At the PET-OMat-S (machine-learned potential) level, the (110) surface of TmVO4 (I41/amd) (5.0 Å film) shows an E_surf of 0.7 J/m2.
According to SOGGA, a (11-20) slab of CaZrP2 (R3m, #160) (5.7 Å film) has an ionization potential of 3.9 eV.
According to AM05, the neutral lithium vacancy (next to 3 Li and 3 N) in Li6NCl3 (P-3m1, #164) (40-atom cell, from the pure elements) (remark: doubtful: it includes the strain energy of another functional's geometry) has a ΔEf of 1.3 eV.
At the r²SCAN level, ordered FeSbSe0.5S0.5 (P-1, #2) shows a mean atomic volume of 17 Å^3/atom.
According to PBEsol+DMFT, RuCo4Ni3 (Pmm2, #25) has a computed band gap of 0.0 eV.
According to HSE, the neutral nitrogen vacancy (site 2 of 6) in Zr2Ti3NbN6 (Pmm2, #25) (48-atom cell, from the pure elements) (remark: doubtful: it includes the strain energy of another functional's geometry) has a ΔEf of 2.0 eV.
According to DFT-LDA, MgCdSTe (R3m) has a computed HOMO-LUMO gap of 0.200 eV.
In the lab, Cr3NAs (I4/mcm) shows a volume of 11.59 Å³/atom (diffraction). At the r2SCAN+rVV10 level, tetragonal antiperovskite Cr3NAs shows a mean atomic volume of 11 Å^3/atom.
At the r2SCAN+rVV10+SOC level, Sb substituting for Si in SrPd2GaSi (P4/nmm) (1 in 8) shows an average DOS within approximately ±0.4 eV of the Fermi level of 0.516 states/eV per atom.
According to HSE, a (100) slab of Cu5Zn2Al (I4/mmm, #139) (3.7 Å film) has a computed band gap of 0.0 eV.
At the GGA-PBEsol level, a (11-20) slab of ZnMoF6 (R-3, #148) (10.4 Å film) shows a maximum site-projected spin moment of 1.386 μ_B.
At the HSE level, a thin (0001)-oriented layer of Ag4Cu (about 11 Å thick ({111} on the underlying cubic axes), with Pd for the outermost Ag) shows an average DOS within approximately ±0.2 eV of the Fermi level of 0.381 states/eV per atom.
At the HSE level, NaLiZnSe2 (C2/m, #12) shows a mean atomic volume of 22 Å^3/atom.
According to GGA-PBEsol, AuAg2Sn2 (I4mm, #107) has a mean atomic volume of 21 Å^3/atom.
At the GGA-PBEsol level, a molybdenum dopant on a zirconium site in ordered Zr3In0.5Al0.5 (Pm-3, #200) (1 in 24) shows an average DOS within approximately ±0.4 eV of the Fermi level of 1.119 states/eV per atom.
According to mBJ, neutral tantalum on the aluminum site in AlTiTaO6 (P4_2nm, #102) (36-atom cell) has a net spin magnetisation per cell of 2 μ_B and a maximum site-projected spin moment of 0.806 μ_B.